{"formula": "monoclinic Mg₂Ni₉O₁₃", "sg": "C2/m, monoclinic", "xc": "PBE+U", "largest atomic spin magnetic moment [μ_B]": 1.700}
{"formula": "rhombohedral Ni₄B₆O₁₅", "sg": "R3, rhombohedral", "xc": "r2SCAN meta-GGA", "largest atomic spin magnetic moment [μ_B]": 1.200}
{"formula": "cubic potassium manganese fluoride", "case": "under biaxial strain of +2% in the (001) plane", "xc": "BLYP", "largest atomic spin magnetic moment [μ_B]": 4.477, "experiment": "unstrained KMnF3 (perovskite, Pm-3m): ordered moment 5 μB (for Mn)"}
{"formula": "orthorhombic Tl₂CrO₃", "sg": "Cmcm, orthorhombic", "xc": "r2SCAN meta-GGA", "largest atomic spin magnetic moment [μ_B]": 2.020}
{"formula": "Sr2MnMoO6", "sg": "P21/c", "xc": "PBE+U", "largest atomic spin magnetic moment [μ_B]": 4.570, "experiment": "ordered moment 4.17 μB (for Mn, 1.8 K, neutron powder diffraction)"}
{"formula": "monoclinic iron phosphorus trisulfide", "sg": "C2/m, monoclinic", "case": "+2.4% biaxial strain parallel to (001), zero out-of-plane strain", "xc": "rev-vdW-DF2", "remark": "not the ground state", "largest atomic spin magnetic moment [μ_B]": 3.162, "E(ε) − E(0) [meV/atom]": 9.826, "mean in-plane stress (negative in compression) [GPa]": 3.507, "experiment": "unstrained FePS3 (monoclinic layered, C2/m): ordered moment 4.52 μB (single crystal, for Fe, 2 K, single-crystal neutron diffraction)"}
{"formula": "4H-strontium manganite", "xc": "DFT (PBE)", "remark": "not the ground state", "largest atomic spin magnetic moment [μ_B]": 2.593, "experiment": "SrMnO3 (cubic, Pm-3m): ordered moment 2.6 μB (for Mn, 77 K)"}
{"formula": "tetragonal Eu₂Pt₂Sn", "sg": "P4/mbm, tetragonal", "xc": "PBE+U", "largest atomic spin magnetic moment [μ_B]": 6.720}